Crystal; Space group; Case; Functional; Remark; Result; lab value
rhombohedral Ba1 O6 Sr1 Ti2; R3m; +1.5% biaxial strain in the (0001) plane; DFT-PBEsol; -; "strain energy 5.505 meV/atom; direction-averaged in-plane stress σip (positive for tension) 4.875 GPa"; -
tetragonal Cd1 I2; P4₂/nmc; -; hybrid DFT (HSE06); -; calculated Eg^dir 3.170 eV; Cd1 I2 (P63mc): smallest direct gap = 3.8 eV (at an unstated temperature, by optical reflectivity, on a single crystal)
trigonal Cr1 Mo7 N8; P3m1; +3.6% biaxial strain in the (0001) plane, other dimensions held; BLYP; -; "strain energy 45.73 meV/atom; direction-averaged in-plane stress σip (positive for tension) 17.45 GPa"; -
rhombohedral C5 Hf1 Ta4; R-3m; -; DFT-PBEsol; -; softest optical mode frequency at q = 0 (negative if unstable) 92.18 cm-1; -
W2GeSiO8; I-4; -; AM05; -; average DOS within approximately ±0.4 eV of the Fermi level 0.410 states/eV per atom; -
trigonal H2 Hf1 O6 Sb2; P-3m1; at 6 GPa; CHGNet 0.3.0+D3(BJ) (machine-learned potential); -; V/N 12 A^3/atom; -
rhombohedral Br1 Cl1 Li2; R-3m; +0.75% shear strain between [1-100] and [0001]; HSE06@PBE; -; calculated Eg^dir 6.112 eV; -
cubic Br1 Cl1 Cs2; Fm-3m; -; HSE06@PBE; -; calculated band gap 6.2 eV; -
trigonal In3 N4 Sc1; P3m1; -; DFT-PBEsol; -; softest optical mode frequency at q = 0 (negative if unstable) 65.15 cm-1; -
monoclinic Mg1 O4 Zn3; Pm; at 4 GPa; GW (G0W0@PBE); -; calculated Eg^dir 2.557 eV; Mg0.25Zn0.75O (alloy, wurtzite, P63mc): band gap = 3.8 eV (film, 300 K, optical absorption)
InAl2PAs2; Imm2; +2.4% biaxial strain in the (010) plane, other dimensions held; DFT-PBE; -; "mean NN distance 2.476 Å; minimum first-shell distance around P 2.405 Å; distance from P to its farthest first-shell neighbor 2.619 Å"; -
trigonal Eu1 Mn2 P2; P-3m1; -; DFT-PBEsol; -; "mass per unit volume 6.582 g/cm^3; mean NN distance 2.369 Å; a 3.746 Å; c-axis length 6.723 Å; mean distance d_avg of the 6 nearest atoms from the Eu site 2.875 Å"; -
hexagonal N4 Nb2 Ta1 V1; P-6m2; P-6m2 order with 9% unlike pairs; LAK; doubtful: it includes the strain energy of another functional's geometry; formation energy per atom -1.1 eV atom⁻¹; -
rhombohedral C1 Hf1 N1 V1; R3m; +1% uniaxial strain along [1-100]; DFT-PBEsol; -; "a 3.098 Å; c-axis length 14.89 Å; mass per unit volume 10.34 g/cm^3; mean NN distance 2.136 Å; minimum first-shell distance around N 2.147 Å; distance from N to its farthest first-shell neighbor 2.223 Å"; -
monoclinic Cd1 Hf1 O3; Cm; -; DFT-PBEsol; -; "mass per unit volume 9.169 g/cm^3; mean NN distance 2.098 Å; a 13.48 Å; b lattice parameter 3.261 Å; c-axis length 5.586 Å; cell angle beta (conventional cell) 90.69 degrees"; -
tetragonal Ag2 Ga1 H8 Y1; I-4; -; PET-MAD-S 1.6 (machine-learned potential); -; softest optical mode frequency at q = 0 (negative if unstable) 52.99 cm-1; -